DFT results

PBE0 run on rock salt EuO finished: calculated least direct gap = 1.00 eV [observed: band gap = 1.15 eV]
DD-RSH-CAM with spin-orbit coupling run on SbTeI (C2/m), on the r2SCAN+rVV10 structure finished: calculated least direct gap = 1.47 eV
revPBE run on Mn2O3 (Pbca, #61) finished: calculated least direct gap = 0.19 eV [observed: Mn2O3 (ζ, perovskite, P-1): band gap = 0.45 eV (direct)]
mBJ run on B6Ba (Pm-3m, #221), on the r2SCAN structure finished: calculated least direct gap = 0.18 eV